First-principles data

PdCuSbO (P4/nmm), lattice parameters set to PdCuAsO values by PBEsol -> DOS within ~0.2 eV of EF 0.408 states/eV per atom
SrNiAuCd (R3m), lattice parameters set to SrNiAuZn values by LDA -> DOS within ~0.2 eV of EF 0.396 states/eV per atom, average Fermi velocity 5.526 10⁵ m/s
Mo4CuGa (I422) by PBEsol -> DOS within ~0.2 eV of EF 0.679 states/eV per atom, shear modulus (VRH average) 78.19 GPa, E_Hill 210.4 GPa, elastic tensor component C11 307.6 GPa, elastic tensor component C12 209.4 GPa, elastic tensor component C13 162.4 GPa
L12 Cu3Ag (Pm-3m) by LDA -> DOS within ~0.2 eV of EF 0.295 states/eV per atom, isotropically averaged Drude plasma energy 8.324 eV, direction-averaged resistivity scaling figure of merit (ρ0λ) 7.778 10⁻¹⁶ Ω m², shear modulus (VRH average) 56.08 GPa, E_Hill 152.0 GPa, elastic tensor component C11 211.0 GPa
MgY3N (Pm-3m), (001) biaxial strain, ε∥ = +3%, ε⊥ = 0 by r2SCAN (remark: doubtful: the average over energy may be far from the value at the Fermi level itself, and can even change the other way) -> DOS within ~0.2 eV of EF 0.908 states/eV per atom
cubic BaFeO3 (Pm-3m), biaxial ε∥ = -1.2%, (111) plane by r2SCAN -> DOS within ~0.2 eV of EF 0.128 states/eV per atom, spin polarization around the Fermi energy 64.02 %, maximum local spin moment 3.380 μ_B, strain energy 4.150 meV per atom, half-trace of the in-plane stress tensor (compression negative) -4.622 GPa
TiRuRhGe (F-43m) by PBEsol -> DOS within ~0.2 eV of EF 1.264 states/eV per atom, average Fermi velocity 1.850 10⁵ m/s
YZnNiPb2 (I-4m2) by mTASK -> DOS within ~0.2 eV of EF 0.246 states/eV per atom
Mg3Au2In (P4/mmm) by SG4 -> DOS within ~0.2 eV of EF 0.271 states/eV per atom
GaB2 (P6/mmm), on the lattice of AlB2 by PBEsol+SOC -> DOS within ~0.2 eV of EF 0.137 states/eV per atom
Zr2TiRh3 (P4/mmm) by r2SCAN -> DOS within ~0.2 eV of EF 0.921 states/eV per atom, isotropically averaged Drude plasma energy 3.949 eV, free-carrier plasma energy in the ab plane 4.484 eV, Drude plasma energy ħω_p along the c axis 2.562 eV, direction-averaged resistivity scaling figure of merit (ρ0λ) 11.75 10⁻¹⁶ Ω m², product of resistivity and electron mean free path in the ab plane 9.426 10⁻¹⁶ Ω m²
Sc2VC2 (C2/c) by r2SCAN+SOC -> DOS within ~0.2 eV of EF 0.473 states/eV per atom
Sb2GeS (I-42d) by BEEF-vdW -> DOS within ~0.2 eV of EF 0.577 states/eV per atom
MgMnCo2 (P4/mmm), -0.75% biaxial strain in the (001) plane by r2SCAN+SOC -> DOS within ~0.2 eV of EF 0.829 states/eV per atom, maximum local spin moment 2.611 μ_B, maximum absolute site-resolved orbital moment m_orb 0.021 μ_B
Ge8SiC (Imm2), biaxial ε∥ = -3.6%, (001) plane by r2SCAN -> DOS within ~0.2 eV of EF 0.060 states/eV per atom, strain energy 28.98 meV per atom, half-trace of the in-plane stress tensor (compression negative) -6.736 GPa
ZrPS (P4/nmm) by SG4 -> DOS within ~0.2 eV of EF 0.324 states/eV per atom
BaCu2Al (R-3m), +2.25% uniaxial strain along [0001], other dimensions held by r2SCAN -> DOS within ~0.2 eV of EF 0.471 states/eV per atom, average Fermi velocity 6.182 10⁵ m/s, strain energy 2.947 meV per atom, tension-positive uniaxial stress 1.870 GPa
Cu3AsTe2Se2 (C2), +3% strain along [001], no Poisson relaxation by PBEsol -> DOS within ~0.2 eV of EF 0.402 states/eV per atom, strain energy 5.461 meV per atom, tension-positive uniaxial stress 2.418 GPa
SrCuGe3 (I4mm) by vdW-DF2 -> DOS within ~0.2 eV of EF 0.312 states/eV per atom
YCoSi (P4/nmm) by LDA -> DOS within ~0.2 eV of EF 0.980 states/eV per atom, maximum local spin moment 0.000 μ_B
Ti3MoSi2 (P-3m1), lattice parameters set to Ti3MoAl2 values by HSE06 -> DOS within ~0.2 eV of EF 0.559 states/eV per atom
Ir5RhSi4 (C2/m), biaxial ε∥ = +1.2%, (001) plane by r2SCAN+SOC -> DOS within ~0.2 eV of EF 0.215 states/eV per atom
NbSiAs (P4/nmm), -2% biaxial strain in the (110) plane by HSE03 -> DOS within ~0.2 eV of EF 0.185 states/eV per atom, strain energy 17.88 meV per atom, half-trace of the in-plane stress tensor (compression negative) -9.420 GPa
fluorite-type nickel disilicide, biaxial ε∥ = +2%, (001) plane by r2SCAN+rVV10 -> DOS within ~0.2 eV of EF 0.273 states/eV per atom, average Fermi velocity 6.566 10⁵ m/s, isotropically averaged Drude plasma energy 5.398 eV, free-carrier plasma energy in the ab plane 5.538 eV, Drude plasma energy ħω_p along the c axis 5.106 eV, direction-averaged resistivity scaling figure of merit (ρ0λ) 13.81 10⁻¹⁶ Ω m² [observed: unstrained NiSi2 (Fm-3m): plasma energy = 4.6 eV (Drude fit to optical constants); unstrained NiSi2 (Fm-3m): plasma energy = 4.6 eV]